Li₂AlB₂ (R3̄m); anisotropic Eliashberg theory in PBEsol; superconducting critical temperature Tc (anisotropic Migdal–Eliashberg): 24.0 K
Na3HTe (Pm-3m), temperature: 900, bands: hse06, carriers: holes, doping: 19; phonons at Γ and the response to a field (r²SCAN); DC dielectric constant specified in the AMSET settings: 11.2; effective polar phonon energy: 31 meV
C16 Zr₂Fe, double counting: fixed, bands: r2scan, kelvin: 600; r²SCAN+DMFT at 600 K with a fixed double counting (remark: with mostly assumed scattering); κe(600 K) from paramagnetic DMFT: 28.2 W/mK
Ta2PdSe6 (C2/m); r²SCAN+rVV10; ΔHf: -0.8 eV atom⁻¹
W7GeSi4 (P4/nmm); DFT (r2SCAN); rms electron velocity at the Fermi level: 3.44 10⁵ m/s; ωp (E ∥ a): 2.75 eV; b-axis plasma energy ħω_p: 2.75 eV; intraband plasma frequency for c-axis polarisation: 2.55 eV
Ca₅VO₆ (C2/m); hybrid DFT (HSE06); phonon MFP at 50% of cumulative κL at room temperature from the HSE06 Boltzmann transport equation: 63.1 nm; four-phonon scattering fraction for heat-carrying phonons at room temperature (BTE, HSE06): 7.2 %
SnO₂ (Pbcn); hybrid DFT (HSE06); volume per atom: 12 Å³/atom; vs measured: SnO2 (P42/mnm): volume 11.91 Å³/atom (diffraction)
Hf₃RuOs₂ (P3̄m1), pair: Os Ru; a learned potential, in random cells that it relaxed and DFT didn't; E_ord (MLIP energies, cells relaxed with the MLIP and not DFT): 1 meV/atom
CrZrV₂O₆ (R3); DFT (r2SCAN); bulk modulus B: 205 GPa
LiPdCrO₄ (P4₁22); r²SCAN+U; maximum magnetic moment on an individual atom: 2.39 μB; saturation magnetization: 0.00 T; energy change from FM to the most stable non-FM ordering: -18 meV per magnetic atom
V₂W₂O₁₁ (P2₁2₁2₁); r²SCAN+U; volume per atom: 14 Å³/atom
K₂Ba₄Zn₅Sn₂₉ (R3); r²SCAN+rVV10; ΔHf: -0.3 eV atom⁻¹